DFT results

Formula  Symmetry  Case  Method  Theoretical band gap [eV]  lab value
ordered NbAs0.5P0.5(100) surface  Imm2, orthorhombic  5.0 Å film  optB88-vdW  0.00  -
ordered InSe0.5S0.5  R3m, rhombohedral  two-dimensional (2D) nanosheet, 1 layer  HSE06@PBE  2.45  -
In4AlGaP3As3  Cm  -  LDA  0.29  -
IrCo  R-3m  (11-20) surface, 6.5 Å film  LDA  0.00  -
fct iron platinum(110) surface  -  9.5 Å film  WC  0.00  -
Na3Cl2Br(11-20) surface  P-6m2, hexagonal  8.0 Å film  HSE06  5.41  -
rutile hafnium oxide(001) surface  P42/mnm, tetragonal  8.0 Å film  HSE06@PBE  4.78  bulk HfO2 (monoclinic, P21/c): band gap 5.7 eV
HfNb2(11-20) surface  P-3m1, trigonal  4.7 Å film  r2SCAN+rVV10  0.00  -
SnPtS2TeSe  -  two-dimensional (2D) nanosheet  HSEsol  0.81  -
ordered GaTe0.5Se0.5  P-3m1, trigonal  two-dimensional (2D) nanosheet, 3 layers  HSE06@PBE  1.42  GaTe0.5Se0.5 (alloy, monoclinic, C2/m): band gap 1.8 eV (nanostructure, photoluminescence)
W2Se3Te  Pmn21  -  HSE06@PBE  1.29  -
ScInGa2B4N8  C2, monoclinic  -  HSE06  3.69  -
BiTeI  P3m1  -  HSE06@PBE  1.66  band gap 0.36 eV (trigonal polar layered, optical spectroscopy)
ordered Zr0.5Ti0.5O2(110) surface  C2/m, monoclinic  3.7 Å film  LDA  3.71  bulk Zr0.5Ti0.5O2 (alloy, Pbcn): band gap 3.65 eV (diffuse reflectance at room temperature)
Sc6TaNbO14  C2  -  r²SCAN  3.53  -
Au5Sb  R32  -  PBEsol  0.00  -
InBNP  P3m1, trigonal  -  PBEsol  0.00  -
bismite (bismuth oxide)  -  (010) slab, 4.0 Å film  rSCAN  3.50  bulk Bi2O3 (α, monoclinic, P21/c): band gap 2.85 eV
InScGa2Al2N6  Cm, monoclinic  -  HSEsol  2.99  -
CaMgGe(110) surface  F-43m, cubic  14.4 Å film  WC  0.75  -
ZrPtS2Se2  Pm  sheet, 1 layer  LDA  0.62  -
gallium nitride  -  thin film exposing the (10-10) face, about 11 Å thick, with In for the outermost Ga  HSE06@PBE  1.39  -
NiAs-type iron telluride(11-20) surface  -  8.0 Å film  rVV10  0.00  -
trirutile-type magnesium tantalate(001) surface  -  4.6 Å film  PBE0@PBE  4.37  MgTa2O6 (P42/mnm): optical gap 4.28 eV (at an unstated temperature, from the absorption edge in transmission, on a single crystal)
ScCd3  P63/mmc  (0001) surface, 4.9 Å film  PBE  0.00  -
aluminum nitride(001) surface  Fm-3m, cubic  16.2 Å film  PBE+D4  3.58  bulk AlN (wurtzite, P63mc): band gap 6.2 eV (298 K)
corundum-type gallium oxide(0001) surface  -  4.5 Å film  HSE06@PBE  4.11  bulk Ga2O3 (α, corundum, R-3c): band gap 5.1 eV
MgCdZn2S4(11-20) surface  P3m1, trigonal  5.9 Å film  PBE+D3(BJ)  2.59  -
ZrTi2N3(001) surface  Immm, orthorhombic  13.8 Å film  LDA  0.00  -
4H-tin disulfide  -  two-dimensional (2D) nanosheet, 1 layer  HSE06@PBE  2.38  bulk SnS2 (4-layer polytype, P63mc): band gap 2.22 eV (optical absorption)
antifluorite magnesium germanide(311) surface  Fm-3m, cubic  9.6 Å film  PBEsol+D3(BJ)  0.00  bulk Mg2Ge (Fm-3m): band gap 0.57 eV (optical indirect gap)
Sb6Se2Te7  C2/m, monoclinic  -  r2SCAN+rVV10  0.32  -